As measured, Ca12Al14O33 (I-43d) has a formation enthalpy of -19374 kJ/mol (298 K). revPBE+D3 gives C12A7 (Ca12Al14O33) (space group I-4, no. 82) a formation energy of -2.98 eV per atom.
r2SCAN+rVV10, corrected for spin-orbit coupling gives tantalum(V) nitride (Ta3N5) (space group Cmcm, no. 63) a calculated energy gap of 1.60 eV.
In experiments on NiFe2O4 (spinel, Fd-3m), the bulk modulus is 182 GPa. RPBE predicts that inverse spinel NiFe2O4 (space group Imma) has a bulk modulus B of 159 GPa.
r2SCAN+D4 predicts that AuSrSi3 (space group I4mm, no. 107) has a mean atomic volume of 19.2 Å³/atom.
Experiment gives Tl2S (R3) a = 12.2, c = 18.17 Å (distorted anti-CdI2 type, synthetic). DFT (r2SCAN) gives carlinite (thallium(I) sulfide) a unit-cell edge length a of 12.348 Å and a c of 18.781 Å.
vdW-DF-cx gives Rb2Zn3(SeO3)4 (space group P21/c) a formation energy of -1.26 eV per atom.
vdW-DF3-opt2 gives La3Si2 (space group P4/mbm, no. 127) a formation energy of -0.65 eV per atom.
PBE0 gives β-K2SO4-type thallium selenate (remark: it relaxed far from the starting structure) a calculated energy gap of 5.43 eV.
In experiments on RhSe2 (Pa-3), a = 6.002 Å (pyrite). r2SCANh predicts that pyrite-type rhodium diselenide has a unit-cell edge length a of 6.044 Å.
In the lab, NaIO4 (I41/a) shows a static permittivity of 6.3 (scheelite structure, polycrystal, 298 K). DFT (PBE) gives scheelite-type sodium periodate a static k value of 9.5.
When La2O3 (P-3m1) is measured, the bulk modulus is 113 GPa (powder, high-pressure equation of state). revTPSS predicts that hexagonal lanthanum oxide (space group P-3m1, no. 164) has a bulk modulus B of 118 GPa.
Measurements on BaMoO4 (I41/a) find a band gap of 4.43 eV (Urbach fit of absorption edge). G0W0 from r2SCAN, plus r2SCAN's shift by spin-orbit coupling gives scheelite-type barium molybdate (space group I4_1/a, no. 88) (on the r2SCAN structure) a calculated direct band gap of 6.60 eV.